crystal; space group; case; method; volume [Å³ per atom]; expt.
AlB2-type ZrB2; P6/mmm; -2% uniaxial strain along [0001]; MS-PBEl; 10.2; unstrained ZrB2 (P6/mmm): volume 10.18 Å³/atom (diffraction)
LaAuO2 (lanthanum gold oxide); Pnnm, orthorhombic; (010) plane strained biaxially by +1.5%; CHGNet 0.3.0 (machine-learned potential); 18.4; -